formula; space group; system; theory; volume per atom [A^3/atom]; experiment
α-VO₅S; -; -; r2SCAN+U+rVV10; 11.0; volume = 11.48 Å³/atom (diffraction)
Sn₀.₈₈₁S₀.₁₁₉O₂; P4₂/mnm; random substitutional alloy; DFT-r2SCAN; 12.2; -
Co₁.₅Ni₀.₅MnSn; Fm3̄m; random substitutional alloy; DFT-r2SCAN; 13.4; -
SrBiSbO6; P-31m; random alloy; DFT-r2SCAN; 15.3; -
rhombohedral SmBrClF; R3m; -; r2SCAN+rVV10; 23.4; -
tetragonal In₂BiSe₄; P4/nnc; -; r2SCAN+rVV10; 29.9; -
triclinic C₁₂H₁₂Br₂HgN₂; P1̄; -; r2SCAN+rVV10; 11.3; -
Pb₀.₈₆₇Zn₀.₁₃₃Te; Fm3̄m; random substitutional alloy; r2SCAN+rVV10; 33.4; -
PbSe₀.₈₈₉S₀.₁₁₁; Fm3̄m; random substitutional alloy; r2SCAN+rVV10; 28.6; -
AgIn0.125Ga0.875Se2; I-42d; random alloy; r2SCAN+rVV10; 24.8; -
La5ScZn4; P4/mmm; -; DFT-r2SCAN; 27.4; -
InP₀.₂₄₄Sb₀.₇₅₆; F4̄3m; random substitutional alloy; r2SCAN+rVV10; 32.2; -